Computed values

BiNbO4 (space group P-1), Sr substituting for Bi (6-fold site), 25% Sr by r²SCAN+rVV10 => calculated widest band gap in the vicinity of the Fermi level 2.301 eV, calculated gap between the highest occupied and lowest unoccupied levels 0.147 eV; vs experimental value: undoped BiNbO4 (P-1): band gap 3.36 eV (powder, diffuse reflectance)
2H-MoSe2, substitutional Ni on the Mo site (Ni_Mo), substituted fraction x = 1/8 by PBEsol+DMFT => maximum long-time d-shell magnetic moment in the paramagnetic phase 0.171 μB, maximum equal-time d-shell moment 1.783 μB
Sc4SbTeSeS (space group P2/m) by r²SCAN => Se–neighbour distance averaged over the 6 closest atoms 2.761 Å, S–neighbour distance averaged over the 6 closest atoms 2.606 Å
Sr2SiF8 (space group No. 12) by r²SCAN (remark: doubtful) => directional harmonic mean hole mass ⟨1/m_h*⟩⁻¹ 2.742 m0